Task: estimate the GGA-PBEsol result for NaAu$_{2}$ in Fd$\bar{3}$m, no. 227.
Answer: Poisson's ratio (Hill) 0.336, polycrystalline P-wave velocity 3.347 km s⁻¹, transverse sound velocity v$_{t}$ of the polycrystalline aggregate 1.663 km s⁻¹ and θ$_{D}$ from the mean sound velocity 205.6 K

Q: What does GGA-PBEsol give for LiF in Fm-3m?
A: The Poisson's ratio (Hill) is 0.209, the polycrystalline P-wave velocity is 7.381 km s⁻¹, the transverse sound velocity v$_{t}$ of the polycrystalline aggregate is 4.475 km s⁻¹ and the θ$_{D}$ from the mean sound velocity is 735.6 K.
When LiF (Fm-3m) is measured, the Poisson's ratio is 0.225, the longitudinal speed of sound is 7.203 km/s (rock salt, 297 K, adiabatic, Hill average from single-crystal constants, resonance), the transverse speed of sound is 4.29 km/s (298 K) and the Debye temperature is 730 K (calorimetric, near 0 K, from T^3 law).

Task: estimate the PET-OMAD-S (machine-learned potential) result for rock-salt TaC in Fm$\bar{3}$m, no. 225.
Answer: Poisson's ratio (Hill) 0.282, polycrystalline P-wave velocity 5.934 km s⁻¹, transverse sound velocity v$_{t}$ of the polycrystalline aggregate 3.267 km s⁻¹ and θ$_{D}$ from the mean sound velocity 488.4 K
As measured, TaC (Fm-3m) has a Poisson's ratio of 0.24 (face centered cubic) and a Debye temperature of 590 K (rock salt, powder, calorimetric, specific heat).

Q: What does GGA-PBEsol give for B1 ScN?
A: The Poisson's ratio (Hill) is 0.191, the polycrystalline P-wave velocity is 9.979 km s⁻¹, the transverse sound velocity v$_{t}$ of the polycrystalline aggregate is 6.165 km s⁻¹ and the θ$_{D}$ from the mean sound velocity is 905.2 K.
When ScN (Fm-3m) is measured, the Debye temperature is 721 K.

Task: estimate the GGA-PBEsol result for c-BN (biaxially strained by +1% in the (111) plane).
Answer: Poisson's ratio (Hill) 0.112, polycrystalline P-wave velocity 15.82 km s⁻¹, transverse sound velocity v$_{t}$ of the polycrystalline aggregate 10.46 km s⁻¹ and θ$_{D}$ from the mean sound velocity 1878 K
Experimentally, BN (F-43m) has a Poisson's ratio of 0.12 (single crystal, dense-aggregate value from single-crystal elastic constants). Experimentally, unstrained BN (zinc blende, F-43m) has a transverse speed of sound of 11200 m/s (orientational average, inelastic X-ray scattering). Experimentally, unstrained BN (zincblende, F-43m) has a longitudinal speed of sound of 16420 m/s (orientational average, from measured elastic moduli) and a Debye temperature of 1700 K (derived from infrared spectrum, infrared spectroscopy).

Q: What does GGA-PBEsol give for WTaCSi in Pmm2, no. 25?
A: The Poisson's ratio (Hill) is 0.325, the polycrystalline P-wave velocity is 5.469 km s⁻¹, the transverse sound velocity v$_{t}$ of the polycrystalline aggregate is 2.783 km s⁻¹ and the θ$_{D}$ from the mean sound velocity is 391.3 K.

Q: What does GGA-PBEsol give for rock-salt BaTe?
A: The Poisson's ratio (Hill) is 0.266, the polycrystalline P-wave velocity is 3.259 km s⁻¹, the transverse sound velocity v$_{t}$ of the polycrystalline aggregate is 1.840 km s⁻¹ and the θ$_{D}$ from the mean sound velocity is 175.5 K.

Q: What does GGA-PBEsol give for CoSbS in P2$_{1}$3, no. 198?
A: The Poisson's ratio (Hill) is 0.221, the polycrystalline P-wave velocity is 5.915 km s⁻¹, the transverse sound velocity v$_{t}$ of the polycrystalline aggregate is 3.539 km s⁻¹ and the θ$_{D}$ from the mean sound velocity is 463.9 K.
Experimentally, CoSbS (orthorhombic Pbca) has a Debye temperature of 426 K (single crystal, calorimetric, heat capacity). Experimentally, CoSbS (phase not stated) has a longitudinal speed of sound of 5878 m/s (ultrasonic) and a transverse speed of sound of 3.542 km/s (ultrasonic).

Q: What does GGA-PBE give for B1 CsBr?
A: The Poisson's ratio (Hill) is 0.288, the polycrystalline P-wave velocity is 2.216 km s⁻¹, the transverse sound velocity v$_{t}$ of the polycrystalline aggregate is 1.209 km s⁻¹ and the θ$_{D}$ from the mean sound velocity is 108.8 K.
Measurements on CsBr (CsCl structure, Pm-3m) find a transverse speed of sound of 1.393 km/s (polycrystal, derived from elastic constants and density, VRH average). Measurements on CsBr (CsCl type, Pm-3m) find a longitudinal speed of sound of 2.478 km/s (single crystal, 298 K, Hill average of single-crystal constants, ultrasonic pulse). Measurements on CsBr (Pm-3m) find a Poisson's ratio of 0.259 (polycrystal, 300 K, Hill average computed from single-crystal elastic constants) and a Debye temperature of 148 K.

Task: estimate the GGA-PBEsol result for AlB3N4 in P-43m.
Answer: Poisson's ratio (Hill) 0.193, estimated Vickers hardness (empirical correlation) 36.83 GPa, polycrystalline P-wave velocity 13.65 km s⁻¹, transverse sound velocity v$_{t}$ of the polycrystalline aggregate 8.419 km s⁻¹ and θ$_{D}$ from the mean sound velocity 1448 K

Q: What does GGA-PBEsol give for rock-salt LiCl?
A: The Poisson's ratio (Hill) is 0.224, the polycrystalline P-wave velocity is 5.562 km s⁻¹, the transverse sound velocity v$_{t}$ of the polycrystalline aggregate is 3.316 km s⁻¹ and the θ$_{D}$ from the mean sound velocity is 431.8 K.
Measurements on it find a Poisson's ratio of 0.248 (rock salt, 295 K, Hill average of single-crystal constants, ultrasonic pulse), a longitudinal speed of sound of 5.17 km/s (rock salt, 300 K, Hill average of measured single-crystal constants, ultrasonic pulse), a transverse speed of sound of 3.058 km/s (298 K) and a Debye temperature of 422 K.

Task: estimate the GGA-PBEsol result for TiTaCu2 in Pmmm.
Answer: Poisson's ratio (Hill) 0.350, polycrystalline P-wave velocity 4.798 km s⁻¹, transverse sound velocity v$_{t}$ of the polycrystalline aggregate 2.305 km s⁻¹ and θ$_{D}$ from the mean sound velocity 319.5 K

Q: What does GGA-PBEsol give for cubic SrF$_{2}$ (external pressure of 6 GPa)?
A: The Poisson's ratio (Hill) is 0.333, the polycrystalline P-wave velocity is 5.660 km s⁻¹, the transverse sound velocity v$_{t}$ of the polycrystalline aggregate is 2.832 km s⁻¹ and the θ$_{D}$ from the mean sound velocity is 385.0 K.
Experiment gives SrF2 (Fm-3m) at ambient pressure a Debye temperature of 380 K. Experiment gives SrF2 (cubic, Fm-3m) at ambient pressure a Poisson's ratio of 0.29 (293 K, polycrystal average from single-crystal data). Experiment gives SrF2 (fluorite, Fm-3m) at ambient pressure a longitudinal speed of sound of 5.248 km/s (295 K, Hill average of single-crystal constants, ultrasonic pulse) and a transverse speed of sound of 2.856 km/s (295 K, Hill average of single-crystal constants, ultrasonic pulse).

Task: estimate the GGA-PBEsol result for clausthalite (PbSe).
Answer: Poisson's ratio (Hill) 0.268, polycrystalline P-wave velocity 3.337 km s⁻¹, transverse sound velocity v$_{t}$ of the polycrystalline aggregate 1.878 km s⁻¹ and θ$_{D}$ from the mean sound velocity 203.8 K
Measurements on it find a Poisson's ratio of 0.27 (polycrystal, PECS sintered), a longitudinal speed of sound of 3200 m/s (300 K, ultrasonic pulse-echo), a transverse speed of sound of 1760 m/s, or 1.76 km/s (NaCl type) and a Debye temperature of 138 K (200 K, calorimetric).

Q: What does GGA-PBEsol give for rock-salt MgS?
A: The Poisson's ratio (Hill) is 0.215, the polycrystalline P-wave velocity is 7.498 km s⁻¹, the transverse sound velocity v$_{t}$ of the polycrystalline aggregate is 4.519 km s⁻¹ and the θ$_{D}$ from the mean sound velocity is 574.3 K.

Q: What does GGA-PBEsol give for cubic SnTe?
A: The Poisson's ratio (Hill) is 0.228, the polycrystalline P-wave velocity is 3.684 km s⁻¹, the transverse sound velocity v$_{t}$ of the polycrystalline aggregate is 2.186 km s⁻¹ and the θ$_{D}$ from the mean sound velocity is 229.5 K.
When it is measured, the Poisson's ratio is 0.267 (isotropic average of measured elastic constants), the longitudinal speed of sound is 3.23 km/s (298 K), the transverse speed of sound is 1750 m/s, or 1.75 km/s (ultrasonic pulse echo) and the Debye temperature is 132 K (cubic).

Q: What does GGA-PBEsol give for Mo$_{3}$Al in Immm, no. 71?
A: The Poisson's ratio (Hill) is 0.302, the polycrystalline P-wave velocity is 6.523 km s⁻¹, the transverse sound velocity v$_{t}$ of the polycrystalline aggregate is 3.474 km s⁻¹ and the θ$_{D}$ from the mean sound velocity is 467.5 K.

Q: What does GGA-PBEsol give for 3C-SiC (biaxially strained by +1.5% in the (110) plane)?
A: The Poisson's ratio (Hill) is 0.152, the polycrystalline P-wave velocity is 11.88 km s⁻¹, the transverse sound velocity v$_{t}$ of the polycrystalline aggregate is 7.610 km s⁻¹ and the θ$_{D}$ from the mean sound velocity is 1133 K.
Experiment gives unstrained SiC (3C, F-43m) a Debye temperature of 1200 K. Experiment gives unstrained SiC (F-43m) a Poisson's ratio of 0.21 (CVD, 99.9995% pure). Experiment gives unstrained SiC (cubic, F-43m) a longitudinal speed of sound of 11.2 km/s. Experiment gives unstrained SiC (phase not stated) a transverse speed of sound of 7.57 km/s (typical polycrystalline ceramic, density 3.16 g/cm3).

Q: What does GGA-PBEsol give for IrSn$_{2}$ in Fm$\bar{3}$m, no. 225?
A: The Poisson's ratio (Hill) is 0.368, the polycrystalline P-wave velocity is 4.002 km s⁻¹, the transverse sound velocity v$_{t}$ of the polycrystalline aggregate is 1.830 km s⁻¹ and the θ$_{D}$ from the mean sound velocity is 221.5 K.

Q: What does GGA-PBEsol give for antifluorite K$_{2}$Te?
A: The Poisson's ratio (Hill) is 0.290, the polycrystalline P-wave velocity is 3.032 km s⁻¹, the transverse sound velocity v$_{t}$ of the polycrystalline aggregate is 1.649 km s⁻¹ and the θ$_{D}$ from the mean sound velocity is 154.8 K.

Q: What does GGA-PBE give for Ti3AlGe in Pm-3m?
A: The Poisson's ratio (Hill) is 0.325.

Task: estimate the GGA-PBEsol result for B3 ZnO.
Answer: Poisson's ratio (Hill) 0.379, polycrystalline P-wave velocity 5.886 km s⁻¹, transverse sound velocity v$_{t}$ of the polycrystalline aggregate 2.602 km s⁻¹ and θ$_{D}$ from the mean sound velocity 384.2 K
Experiment gives ZnO (P63mc) a transverse speed of sound of 2945 m/s (single crystal, thickness shear mode) and a Debye temperature of 416 K. Experiment gives ZnO (hexagonal, point group 6mm, P63mc) a longitudinal speed of sound of 6400 m/s (single crystal, extensional mode). Experiment gives ZnO (wurtzite, P63mc) a Poisson's ratio of 0.353 (single crystal, 298 K, Hill average from single-crystal constants, ultrasonic pulse).

Task: estimate the GGA-PBEsol result for AlBNP in P3m1, no. 156 ([11$\bar{2}$0] axis strained uniaxially by -0.5%).
Answer: Poisson's ratio (Hill) 0.227, polycrystalline P-wave velocity 10.41 km s⁻¹, transverse sound velocity v$_{t}$ of the polycrystalline aggregate 6.188 km s⁻¹ and θ$_{D}$ from the mean sound velocity 906.7 K

Q: What does GGA-PBEsol give for fcc Ca in Fm$\bar{3}$m, no. 225?
A: The Poisson's ratio (Hill) is 0.300, the polycrystalline P-wave velocity is 4.213 km s⁻¹, the transverse sound velocity v$_{t}$ of the polycrystalline aggregate is 2.253 km s⁻¹ and the θ$_{D}$ from the mean sound velocity is 218.0 K.
As measured, it has a Poisson's ratio of 0.31 (fcc, polycrystal), a longitudinal speed of sound of 4180 m/s (fcc (A1), 348 K), a transverse speed of sound of 2210 m/s (fcc (A1), 348 K) and a Debye temperature of 230 K (fcc, low-temperature value).

Q: What does GGA-PBEsol give for zinc-blende ZnSe in F$\bar{4}$3m, no. 216?
A: The Poisson's ratio (Hill) is 0.308, the polycrystalline P-wave velocity is 4.405 km s⁻¹, the transverse sound velocity v$_{t}$ of the polycrystalline aggregate is 2.321 km s⁻¹ and the θ$_{D}$ from the mean sound velocity is 274.1 K.
When it is measured, the Poisson's ratio is 0.28 (polycrystal, CVD), the longitudinal speed of sound is 4.27 km/s (298 K), the transverse speed of sound is 2.46 km/s and the Debye temperature is 273 K (cubic, 300 K).

Task: estimate the GGA-PBEsol result for K2S in Fm-3m.
Answer: Poisson's ratio (Hill) 0.289, polycrystalline P-wave velocity 4.274 km s⁻¹, transverse sound velocity v$_{t}$ of the polycrystalline aggregate 2.326 km s⁻¹ and θ$_{D}$ from the mean sound velocity 242.0 K

Task: estimate the GGA-PBEsol result for NaCl-type BaO (external pressure of 6 GPa).
Answer: Poisson's ratio (Hill) 0.326, polycrystalline P-wave velocity 4.929 km s⁻¹, transverse sound velocity v$_{t}$ of the polycrystalline aggregate 2.504 km s⁻¹ and θ$_{D}$ from the mean sound velocity 311.2 K
Measurements on BaO (Fm-3m) at ambient pressure find a Debye temperature of 320 K. Measurements on BaO (rock salt, Fm-3m) at ambient pressure find a Poisson's ratio of 0.282 (280 K, adiabatic, Hill average of single-crystal constants, ultrasonic pulse), a longitudinal speed of sound of 4.523 km/s (298 K, adiabatic, Hill average of single-crystal constants, ultrasonic pulse) and a transverse speed of sound of 2.43 km/s (polycrystal).

Q: What does GGA-PBEsol give for rock-salt CsCl in Fm-3m?
A: The Poisson's ratio (Hill) is 0.303, the polycrystalline P-wave velocity is 2.643 km s⁻¹, the transverse sound velocity v$_{t}$ of the polycrystalline aggregate is 1.405 km s⁻¹ and the θ$_{D}$ from the mean sound velocity is 135.4 K.
As measured, CsCl (CsCl structure, Pm-3m) has a Debye temperature of 168 K (from elastic constants, near 0 K). As measured, CsCl (CsCl type, Pm-3m) has a Poisson's ratio of 0.265 (286 K, Hill average from single-crystal constants, ultrasonic pulse), a longitudinal speed of sound of 2.82 km/s (286 K, Hill average from single-crystal constants, ultrasonic pulse) and a transverse speed of sound of 1.576 km/s (293 K, Hill average from single-crystal constants, ultrasonic pulse).

Q: What does LDA give for CuAu$_{3}$ in Pm$\bar{3}$m, no. 221?
A: The Poisson's ratio (Hill) is 0.405, the polycrystalline P-wave velocity is 3.734 km s⁻¹, the transverse sound velocity v$_{t}$ of the polycrystalline aggregate is 1.493 km s⁻¹ and the θ$_{D}$ from the mean sound velocity is 201.9 K.

Q: What does GGA-PBEsol give for zinc-blende GaAs in F$\bar{4}$3m, no. 216 (external pressure of 6 GPa)?
A: The Poisson's ratio (Hill) is 0.298, the polycrystalline P-wave velocity is 5.252 km s⁻¹, the transverse sound velocity v$_{t}$ of the polycrystalline aggregate is 2.817 km s⁻¹ and the θ$_{D}$ from the mean sound velocity is 339.0 K.
Experiment gives GaAs (F-43m) at ambient pressure a Poisson's ratio of 0.24, a longitudinal speed of sound of 5150 m/s and a transverse speed of sound of 3.35 km/s (300 K). Experiment gives GaAs (zincblende, F-43m) at ambient pressure a Debye temperature of 340 K.

Q: What does GGA-PBEsol give for cubic antiperovskite Ca$_{3}$NBi?
A: The Poisson's ratio (Hill) is 0.165, the polycrystalline P-wave velocity is 5.038 km s⁻¹, the transverse sound velocity v$_{t}$ of the polycrystalline aggregate is 3.190 km s⁻¹ and the θ$_{D}$ from the mean sound velocity is 368.4 K.

Task: estimate the GGA-PBEsol result for B1 RbF.
Answer: Poisson's ratio (Hill) 0.287, polycrystalline P-wave velocity 3.537 km s⁻¹, transverse sound velocity v$_{t}$ of the polycrystalline aggregate 1.932 km s⁻¹ and θ$_{D}$ from the mean sound velocity 228.7 K
When RbF (Fm-3m) is measured, the Poisson's ratio is 0.299 (rock salt, 295 K, Hill average of single-crystal constants, ultrasonic pulse), the longitudinal speed of sound is 3.416 km/s (rock salt, 295 K, Hill average of single-crystal constants, ultrasonic pulse), the transverse speed of sound is 1.828 km/s (rock salt, 295 K, Hill average of single-crystal constants, ultrasonic pulse) and the Debye temperature is 215.1 K (rock salt, single crystal, 295 K, from elastic constants, Hill average of room-temperature elastic constants, ultrasonic pulse).